Calculated properties

BaCdBiF (P4/nmm), (100) surface, 9.3 Å film / GGA-PBEsol / calculated direct gap E_g,dir 0.500 eV
BeH2 (beryllium hydride) (#122) / r2SCAN+rVV10 / calculated direct gap E_g,dir 6.228 eV
Sb2S3 (antimony trisulfide) (#14), two-dimensional crystal, 2 layers / HISS / calculated direct gap E_g,dir 3.023 eV [lab value: bulk Sb2S3 (Pnma): smallest direct gap = 1.72 eV (single crystal, direct, optical absorption)]
ordered Mg0.5Cd0.25Zn0.25Te (11-20) surface (#160), 9.0 Å film / HSE / calculated direct gap E_g,dir 2.821 eV
Tl2CdGeS4 (I-42m), (100) surface, 3.8 Å film / HSE / calculated direct gap E_g,dir 1.593 eV
BaSeS (#63) / HSEsol / calculated direct gap E_g,dir 1.976 eV
ordered Ga0.2Al0.8P0.8As0.2 (#44) / HSE / calculated direct gap E_g,dir 2.028 eV
Li2RaSiS4 (1 0 0) surface (#121), 6.6 Å film / GGA-PBEsol / calculated direct gap E_g,dir 2.860 eV
CaAg2GeS4 (#23) / HSE / calculated direct gap E_g,dir 1.745 eV
ordered SnTe0.25S1.75 (#156), two-dimensional crystal, 2 layers / HSE06+D3 / calculated direct gap E_g,dir 1.331 eV
GaSiO3 (P-31m), (11-20) surface, 4.7 Å film / HSEsol (remark: doubtful: the cells may differ in a second way, such as a distortion that only some of them made, so their differences needn't come from the stated change) / calculated direct gap E_g,dir 4.745 eV
BaH4O2Br2 (0 0 1) surface (#15), 7.6 Å film / HSE / calculated direct gap E_g,dir 5.593 eV
Sc2Te3 (scandium(III) telluride) (#70), (1 0 0) facet, 6.1 Å film / HSEsol / calculated direct gap E_g,dir 0.975 eV
W2Se3Te (P2/m), sheet, 1 layer / HSE06+D3(BJ) / calculated direct gap E_g,dir 1.882 eV / directionally averaged hole effective mass (harmonic mean) 0.406 m_e
ordered PbSe0.5Te0.5 (#141) / HISS+SOC / calculated direct gap E_g,dir 0.172 eV [lab value: PbSe0.5Te0.5 (alloy, Fm-3m): band gap = 0.3 eV (300 K, optical gap)]
NaCoNi2O6 (C2/m) / HSE / calculated direct gap E_g,dir 3.105 eV
Cs4RbCuSb2 (#166) / r2SCAN+SOC / calculated direct gap E_g,dir 1.272 eV
Ca2CdSb2 (#36) / HSE12+SOC / calculated direct gap E_g,dir 1.240 eV
AgCdInS3 (0 1 0) surface (#8), 4.1 Å film / HSE / calculated direct gap E_g,dir 2.639 eV
BaScAuS3 (1 1 0) surface (#63), 3.8 Å film / HSE / calculated direct gap E_g,dir 2.586 eV
Na2Li2SrP2 (11-20) surface (#166), 11.1 Å film / SCAN+rVV10 / calculated direct gap E_g,dir 1.295 eV
BiO2 (C2/c) / MS1 / calculated direct gap E_g,dir 1.591 eV [lab value: optical gap = 2.0 eV (monoclinic, powder, UV-Vis diffuse reflectance)]
Ti2GeO6 (P42/mnm), (001) surface, 13.2 Å film / HSE / calculated direct gap E_g,dir 3.072 eV
RbTlS (C2/m), (110) surface, 8.4 Å film / HISS / calculated direct gap E_g,dir 1.928 eV